Crystal; Space group; Case; Theory; Remark; Result; lab value
CsKMoF6; #216; uniaxial strain ε = +2.4% along [111]; DFT-LDA; -; "lattice parameter along the a axis 8.486 angstrom; density 4.154 g/cc; mean nearest-neighbour distance 2.170 angstrom; shortest F–X distance (X in the first shell) 1.943 angstrom; longest F–X distance (X = first-shell neighbor) 1.944 angstrom; mean transverse strain ε_trans -0.782 %"; -
Ti7C3N4; #160; biaxially strained by -0.75% in the (11-20) plane; GGA-PBEsol; -; "electronic DOS in a window of about ±0.4 eV centered on the Fermi energy 0.309 states/eV per atom; total energy per atom referenced to zero strain 2.031 meV per atom; average in-plane stress (tensile positive) -4.666 GPa"; -
HgBi2TiO6; #99; at 6 gigapascals; PBE+D3(BJ); -; ΔV/V -7.138 %; -
LaRu3Si2; #191; uniaxial strain ε = +3% along [0001]; GGA-PBE; -; "lattice parameter along the a axis 5.627 angstrom; lattice parameter c 3.718 angstrom; density 8.117 g/cc; mean nearest-neighbour distance 2.599 angstrom; shortest Si–X distance (X in the first shell) 2.469 angstrom; longest Si–X distance (X = first-shell neighbor) 2.469 angstrom"; unstrained LaRu3Si2 (P6/mmm): a = 5.676, c = 3.558 Å (powder XRD at room temperature)
Sb2SSeI2; -; freestanding sheet, in-plane εxx = εyy = -1.5%; PBE+D3(BJ); -; "mean nearest-neighbour distance 2.754 angstrom; out-of-plane distance between the outermost atoms 11.41 angstrom; shortest Se–X distance (X in the first shell) 2.641 angstrom; longest Se–X distance (X = first-shell neighbor) 2.802 angstrom"; -
Li2PdGa; #216; -; GGA-PBEsol; -; volume per atom 13.6 Å^3/atom; -
rock-salt silver chloride; #225; uniaxial strain ε = -1.5% along [110]; DFT-LDA; -; effective mass of electrons 0.25 m_0; unstrained AgCl (Fm-3m): electron mass = 0.41 m_e (polaron)
AlScCl6; #146; -; PET-OMat-S+D3(BJ) (machine-learned potential); -; B0 19 GPa; -
rock-salt SnP; Fm-3m; +4.5% uniaxial strain along [001]; GGA-PBEsol; -; lowest ω_opt(Γ) (< 0 if imaginary) -108.6 cm-1; -
Sc2InN3; #71; at 6 gigapascals; PET-MAD-S 1.6 (machine-learned potential); -; lowest ω_opt(Γ) (< 0 if imaginary) 159.4 cm-1; -
Ir6TaGeSi; #174; -; MACE-MPA-0 (machine-learned potential); -; volume per atom 14.5 Å^3/atom; -
β-cobalt; -; -; revPBE; -; volume per atom 11.1 Å^3/atom; volume = 11.13 Å³/atom (diffraction)
silver aluminate; #160; at 1.5 gigapascals; HSE06@PBE; -; computed band gap 2.37 eV; AgAlO2 (orthorhombic β, Pna21) at ambient pressure: band gap = 2.95 eV
zinc-blende gallium arsenide; #216; -; GW (G0W0 from PBE); -; computed band gap 0.96 eV; band gap = 1.42 eV (sphalerite, 298 K)
PtPdSi2; #31; uniaxial strain ε = -1.5% along [010]; r²SCAN; -; "lattice parameter along the a axis 3.572 angstrom; b-axis length 5.499 angstrom; lattice parameter c 6.049 angstrom; density 9.996 g/cc; mean nearest-neighbour distance 2.418 angstrom; shortest Si–X distance (X in the first shell) 2.407 angstrom"; -
CaZn2P2; #164; biaxially strained by -1.5% in the (11-20) plane; GGA-PBEsol; -; volume per atom 18.1 Å^3/atom; unstrained CaZn2P2 (P-3m1): volume = 19.31 Å³/atom (diffraction)
vacancy-ordered double perovskite rubidium hexachloroplatinate; -; -; PBE0@PBE; -; computed lowest direct bandgap 3.991 eV; -
ScCu; Pm-3m; on the lattice of YCu; WC; -; "electronic DOS in a window of about ±0.2 eV centered on the Fermi energy 0.825 states/eV per atom; average Fermi velocity 4.217 10⁵ m/s"; -
In2GaAlSe6; #8; -; GGA-PBEsol; -; "density 4.804 g/cc; mean nearest-neighbour distance 2.486 angstrom; lattice parameter along the a axis 14.35 angstrom; b-axis length 3.810 angstrom; lattice parameter c 11.79 angstrom; β angle of the conventional unit cell 120.9 deg"; -
SnSiGe2; I-42d; -3% biaxial strain in the (001) plane; PET-MAD-S 1.6 (machine-learned potential); -; lowest ω_opt(Γ) (< 0 if imaginary) 69.57 cm-1; -
Li2H2OS; Pm; -; r²SCAN; -; computed band gap 3.75 eV; -
InAl3O6; #8; -; MACE-MPA-0 (machine-learned potential); -; "Hill shear modulus 56.73 GPa; E_VRH 152.0 GPa; Hill-averaged Poisson ratio 0.340; polycrystalline longitudinal elastic wave velocity vl 7.193 km s⁻¹; transverse sound velocity vt of the polycrystalline aggregate 3.544 km s⁻¹; elastic-constant Debye temperature TD 537.2 K"; -
YGa2; P6/mmm; -; BLYP; -; formation energy per atom -0.59 eV atom⁻¹; formation enthalpy = -204.3 kJ/mol, or -0.7058 eV/atom (powder, high-temperature direct synthesis calorimetry)
GdAuIn; #189; [11-20], [0001] shear strain component = +4.5%; GGA-PBE; doubtful; "electronic DOS in a window of about ±0.2 eV centered on the Fermi energy 0.511 states/eV per atom; spin polarization ratio near the Fermi energy -24.89 %"; -
ZrTi3NbN5; #107; biaxially strained by +3% in the (001) plane; PET-OMat-S (machine-learned potential); -; "total energy per atom referenced to zero strain 30.52 meV per atom; average in-plane stress (tensile positive) 14.56 GPa"; -
CaCu5-type lanthanum pentanickel; -; biaxially strained by +1.5% in the (11-20) plane; GGA-PBEsol; -; volume per atom 13.9 Å^3/atom; unstrained LaNi5 (P6/mmm): volume = 14.42 Å³/atom (diffraction)
ScAu2CrO4; #164; -; WC; -; largest on-site spin moment 2.746 μB; -
PAsO4; #62; biaxially strained by -2.4% in the (001) plane; rev-vdW-DF2; -; computed band gap 4.55 eV; -
CoAl2Ni; #8; -; SevenNet-l3i5 (machine-learned potential); -; formation energy per atom -0.60 eV atom⁻¹; -
LaGdCuO4; #65; -; SevenNet-l3i5 (machine-learned potential); -; volume per atom 13.8 Å^3/atom; -
SrZrNi4P4; #12; -; GGA-PBEsol; -; lowest ω_opt(Γ) (< 0 if imaginary) 105.0 cm-1; -
Mn2GaAl; Pmmm; -; GGA-PBE; -; "lattice parameter along the a axis 2.728 angstrom; b-axis length 3.587 angstrom; lattice parameter c 5.439 angstrom; density 6.445 g/cc; mean nearest-neighbour distance 2.631 angstrom"; -